First-principles data

Within r2SCAN+rVV10, tetragonal KCs<sub>4</sub>Br<sub>5</sub> in I-4m2, No. 119 is found to have a magnetic moment of 0.00 Bohr magnetons per atom.

trigonal LuGeSbO<sub>6</sub> in P312, No. 149 was studied in HSE06 hybrid DFT, where its calculated band gap equals 5.40 eV.

Within DFT (PBE), As2O3 in P-421c is found to have a magnetic moment of 0.00 Bohr magnetons per atom.

tetragonal NiK<sub>2</sub>I<sub>6</sub> in P4/mnc, No. 128 was studied in r2SCAN+rVV10, where its enthalpy of formation equals -0.79 eV/atom.

Within r2SCAN meta-GGA, rhombohedral CO<sub>2</sub> in R-3c, No. 167 is found to have an atomic volume of 8.7 Å3/atom. Experiment gives CO2 (Pa-3) a volume of 14.82 Å³/atom (150 K, diffraction).

Within r2SCAN+D4, rhombohedral IrTeCl in R3m, No. 160 is found to have a density of 8.10 g/cm3.

Within r2SCAN+rVV10, KCdP in P4/nmm is found to have a shear modulus of 20 GPa and a Young's modulus E of 50 GPa.

trigonal Cu<sub>2</sub>Ba<sub>4</sub>S<sub>3</sub> in P-3m1, No. 164 was studied in r2SCAN, from the Fermi surface, where its direction-averaged plasma frequency equals 0.93 eV.

Br4 Cr1 Mn1 in Fdd2, orthorhombic was studied in r2SCAN+U+rVV10, where its density equals 4.46 g/cm3.

Within r2SCAN meta-GGA, monoclinic PtPdNi<sub>4</sub> in C2/m, No. 12 is found to have a magnetic moment of 0.66 Bohr magnetons per atom.

rhombohedral Cd<sub>11</sub>Pd<sub>6</sub>Ba<sub>2</sub> in R-3m, No. 166 was studied in r2SCAN meta-GGA, where its atomic volume equals 21.2 Å3/atom.

orthorhombic LuSrLiTe<sub>3</sub> in Cmcm, No. 63 was studied in r2SCAN+rVV10, where its enthalpy of formation equals -1.62 eV/atom.

triclinic SeOBr<sub>2</sub> in P-1, No. 2 was studied in r2SCAN+D4, where its density equals 3.63 g/cm3 and its decomposition energy (negative if stable) equals 30 meV per atom. When SeOBr2 (phase not stated) is measured, the density is 3.38 g/cm³ (298 K).

Within r2SCAN+D4, triclinic NO<sub>2</sub> in P-1, No. 2 is found to have a density of 1.93 g/cm3 and a decomposition energy (negative if stable) of 83 meV per atom. In experiments on NO2 (solid, Im-3), the density is 1.979 g/cm³ (78 K).

orthorhombic TaTlS<sub>3</sub> in Pnma, No. 62 was studied in DFT (PBE), where its magnetic moment equals 0.00 Bohr magnetons per atom.

tetragonal MnRbF<sub>4</sub> in P4/mmm, No. 123 was studied in r2SCAN+U, where its atomic volume equals 16.1 Å3/atom. In experiments on MnRbF4 (P21/c), the volume is 15.33 Å³/atom (293 K, diffraction).